Ti2ON2 (P1, No. 1) | a fit to the RPA's screening (on r2SCAN's bands) | screening parameter μ: 1.46 Å⁻¹
hexagonal tantalum disilicide, isolated Mn solute atom | DFT (r2SCAN) | E_sol(Mn): 0.21 eV | heat of solution of manganese at its solubility limit: 0.92 eV | change in crystal volume on incorporating a single manganese impurity: -4.7 Å3
Au2Al2Sn (P63/mmc, No. 194), V_Al^0 defect, Al-rich growth conditions | DFT (r2SCAN) | defect formation energy: 1.18 eV
CaCu (P21/m), (101) surface | the study of adsorption in HSE06 (starting from r2SCAN's structures) | hybrid-DFT (HSE06) adsorption energy for *H: -0.585 eV
Cu2AlBS4 (I-4) | DFT (r2SCAN) | enthalpy of formation: -0.70 eV atom⁻¹
La4Y11S22 (C2/m, No. 12) | r2SCAN+rVV10 | volume: 24.1 A^3/atom
strontium metagermanate (P212121, No. 19) | DFT (r2SCAN) | volume: 15.0 A^3/atom; vs experiment: SrGeO3 (C2/c): volume = 15.91 Å³/atom (293 K, diffraction)
Er2Al (Pnma), (112) surface | DFT (r2SCAN) | E_vac − E_F: 3.38 eV
alpha-mercury(II) sulfide | r2SCAN+D4 | shear modulus G: 13 GPa | Young's modulus: 33 GPa
CoOsAl2 (P4/mmm, No. 123) | DFT (r2SCAN) | volume: 12.6 A^3/atom
LiCa3RuO6 (R-3c) | hybrid DFT (HSE06) | calculated minimum direct band gap: 2.85 eV | calculated E_g (with SOC): 2.82 eV
Ho5Pt2Te2 (Cmcm, No. 63), V_Pt^0 defect | DFT (r2SCAN) (remark: 4f moments left out) | change in net spin moment caused by a single vacancy: 0.00 μ_B
SbS2 (C2/m, No. 12) | r2SCAN+rVV10 (remark: no self-trapped carrier was found) | STH binding energy: 0.00 eV
PdIn2(111) (Fm-3m, No. 225) | RPBE (remark: relaxed again to a volume 9% larger than its try's) | ΔE_O (RPBE): 1.46 eV | CO adsorption energy (RPBE): -0.27 eV | RPBE ΔΔE_ads (O − CO): 1.725 eV
FeSi4P4 (P1, No. 1) | DFT (r2SCAN) | ρ: 3.39 g/cc | energy relative to the most stable decomposition products: -24 meV per atom | cohesive energy: 4.36 eV atom⁻¹
LiAg7B24O40 (P1, No. 1) | r2SCANh | enthalpy of formation: -2.25 eV atom⁻¹